GeSb₂Te₄, sheet
functional: DFT-HSE06
calculated Eg^dir: 0.722 eV

ReSSe (space group #186)
functional: LAK
calculated band-gap energy: 0.0 eV
measured: ReSSe (alloy, P-1): optical gap 1.39 eV (exciton peak in optical absorption)

CaLa (space group #123)
functional: DFT-PBE
average volume per atom: 39 Å³ per atom

FeKSe₂ (space group #15), under biaxial strain of +0.75% in the (001) plane
functional: DFT (LDA)
net magnetic moment μ: 0.0 Bohr magnetons per atom

ZrGeN2 (space group P4/mmm)
functional: DFT-PBEsol
density: 6.739 g/cm3
⟨dNN⟩: 2.267 Å
lattice constant a: 3.206 Å
unit-cell parameter c: 4.600 Å
average distance from the Ge site to its 6 nearest neighbors: 2.278 Å

2H-AlP, under biaxial strain of -3.6% in the (112̄0) plane
functional: GFN1-xTB (tight binding)
lowest zone-centre optic mode frequency (negative when imaginary): 83.15 cm⁻¹

Zr₃Ge₃N₈ (space group #146)
functional: PET-OMAD-S (machine-learned potential)
remark: without LO-TO splitting
highest Γ-point phonon frequency: 790 cm⁻¹

CuGeAl₂S₅ (space group #156)
functional: LDA+SOC
calculated band-gap energy: 0.0 eV

FeB-type MnB, AFM stacking of FM (010) layers
functional: DFT-r2SCAN
remark: doubtful: it includes the strain energy of another functional's geometry
total energy relative to the ferromagnetically initialized calculation: 255.0 meV per Mn atom

Ni₂PdPtGe₄ (space group #6)
functional: DFT-PBEsol
lattice constant a: 5.517 Å
unit cell dimension b: 3.532 Å
unit-cell parameter c: 5.976 Å
density: 10.12 g/cm3
⟨dNN⟩: 2.394 Å
β angle of the conventional unit cell: 90.08 °

Ge3Hf3N8 (space group P-6), +2% biaxial strain in the (0001) plane, other dimensions held
functional: DFT-HSE06
calculated Eg^dir: 2.768 eV

NiAu₂Fe (space group #123)
functional: DFT-PBEsol
remark: not the ground state
density of states N(E) averaged over approximately EF ± 0.2 eV: 1.329 states/eV per atom
avg. Fermi velocity vF: 2.076 10⁵ m/s
spin polarisation near the Fermi level: -76.54 %
maximum atom-resolved spin moment: 2.999 μB